LaNiO3 (#167), ε_biax = -1.5% in the (0001) plane; r²SCAN; mean atomic volume: 10.9 Å3/atom [observed: unstrained LaNiO3 (R-3c): volume 11.30 Å³/atom (diffraction)]